DFT results

| Formula | Space group | Theory | Result | observed |
|---|---|---|---|---|
| manganese monosilicide | No. 14 | r2SCAN meta-GGA | d ln M/d ln V 1.02; inverse volume compressibility 182 GPa | MnSi (P213): bulk modulus = 167 GPa (X-ray diffraction in a diamond anvil cell) |
| Bi3Sn2In2 | No. 65 | r2SCAN+rVV10 | Im ε_inter at ħω = 0.5 eV 139; Im ε_inter at ħω = 0.75 eV 90; Im ε_inter at ħω = 1 eV 63; Im ε_inter at ħω = 1.25 eV 44; Im ε_inter at ħω = 1.5 eV 30; Im ε_inter at ħω = 2 eV 16 | - |